First-principles data

Task: estimate the GW (G0W0 from PBE) result for hexagonal delafossite YCuO$_2$ (at p = 9 GPa).
Answer: theoretical smallest direct gap 3.731 eV

Task: estimate the DFT-PBE result for ordered Hf$_{0.125}$Ti$_{0.875}$Si (Pmmm) (under uniaxial strain of +1.6% in the [010] direction, other dimensions fixed).
Answer: density of states within about 0.4 eV of the Fermi level 0.580 states/eV per atom

Q: What does DFT-PBEsol give for Mg$_2$AsI (R3m) (+3% equibiaxial strain in (0001))?
A: The theoretical band gap is 0.6 eV.

Task: estimate the vdW-DF-cx result for Ba$_2$ZrTiO$_6$ (Pmm2) (-0.5% equibiaxial strain in (010)) (remark: doubtful).
Answer: hole mass (harmonic mean over directions) 1.253 m_e

Q: What does WC give for hexagonal close-packed silver?
A: The volume is 17 Å³/atom.
Experiment gives it a volume of 17.81 Å³/atom (diffraction).

Task: estimate the DFT (LDA) result for Pb$_2$SnHg$_2$S$_5$ (R3m).
Answer: theoretical band gap 0.2 eV

Q: What does DFT-PBEsol give for gallium niobate (Cmmm) (at p = 15 GPa)?
A: The volume is 10 Å³/atom.
As measured, GaNbO4 (C2) at ambient pressure has a volume of 12.59 Å³/atom (diffraction).

Task: estimate the PBE+D3(BJ) result for As$_2$Sb$_2$SeTe$_5$ (Pm) (+0.5% equibiaxial strain in (001)).
Answer: longest distance from As to its first shell of neighbours 3.087 Å and strain normal to the (001) plane -0.508 %

Q: What does DFT-PBE give for LuAl3O6 (R3) (+0.75% biaxial strain in the (11-20) plane)?
A: The mean electron effective mass is 0.36 m_e.

Q: What does DFT (r2SCAN) give for Nb$_2$CN (P4/mmm)?
A: The density of states within about 0.2 eV of the Fermi level is 0.427 states/eV per atom and the mean Fermi velocity is 8.089 10⁵ m/s.

Q: What does HSE06@PBE give for ordered ZnS$_{0.5}$Se$_{0.5}$ (R3m)?
A: The theoretical band gap is 2.4 eV.

Task: estimate the PET-MAD-S 1.6 (machine-learned potential) result for Sn$_3$SSe$_2$ (Immm).
Answer: lowest optical phonon at the zone centre (negative if imaginary) -103.1 cm⁻¹

Q: What does PBE0 give for ordered Sc$_{0.5}$In$_{0.5}$N (R$\bar{3}$m) (+1.5% equibiaxial strain in (0001))?
A: The theoretical band gap is 3.9 eV.

Task: estimate the DFT-PBE result for ordered Zn$_{1.5}$Mg$_{1.5}$N$_2$ (P2/m).
Answer: transverse speed of sound in a polycrystal 3.048 km/s and elastic Debye temperature 439.0 K

Task: estimate the SevenNet-0 (machine-learned potential) result for In$_3$Li$_5$O$_4$ (C2/m).
Answer: formation energy -1.2 eV/atom

Q: What does DFT-PBEsol give for ordered Si$_{0.5}$Sn$_{0.5}$ (Pm$\bar{3}$m) (remark: doubtful)?
A: The density of states within about 0.2 eV of the Fermi level is 0.530 states/eV per atom.

Task: estimate the DFT-PBE result for FeIr$_2$Ni$_4$Ge (P4/mmm) (-1% equibiaxial strain in (100)).
Answer: net magnetic moment 0.7 μB/atom

Task: estimate the DFT (LDA) result for zirconium trichloride (P6$_3$/mcm) (+1.6% equibiaxial strain in (0001)) (remark: doubtful: the k-points may have missed a band edge, or a crossing of bands).
Answer: density of states within about 0.2 eV of the Fermi level 0.358 states/eV per atom

Task: estimate the DFT-PBE result for Hf2InC MAX phase (P63/mmc).
Answer: density 11.26 g/cm³, mean distance to the nearest neighbour 2.495 Å, lattice constant a 3.327 Å, lattice constant c 14.89 Å and mean distance from the Hf site to its 3 nearest neighbours 2.274 Å
When it is measured, the density is 11.57 g/cm³ (theoretical density from lattice parameters) and a = 3.3, c = 14.73 Å (MAX phase).

Task: estimate the DFT-PBE result for anatase titanium dioxide (I4$_1$/amd) ([110] axis strained uniaxially by +2%).
Answer: volume 12 Å³/atom
As measured, unstrained TiO2 (I41/amd) has a volume of 11.17 Å³/atom (diffraction).

Task: estimate the DFT-PBE result for wurtzite zinc sulfide (P6$_3$mc) (initial structure: wurtzite).
Answer: energy relative to the P63mc (form 1) structure 1.50 meV/atom

Task: estimate the DFT (LDA) result for hexagonal FeTe (P63/mmc) (+0.5% uniaxial strain along [0001]) (remark: doubtful).
Answer: energy relative to the unstrained cell 0.288 meV/atom and uniaxial stress, positive in tension 0.743 GPa

Task: estimate the revTPSS result for NiPd (P$\bar{6}$m2).
Answer: volume 13 Å³/atom

Task: estimate the DFT-PBE result for Ba$_3$HfZr$_2$O$_9$ (Cmmm) (+0.5% equibiaxial strain in (001)).
Answer: energy relative to the unstrained cell 0.660 meV/atom and mean in-plane stress, positive in tension 1.624 GPa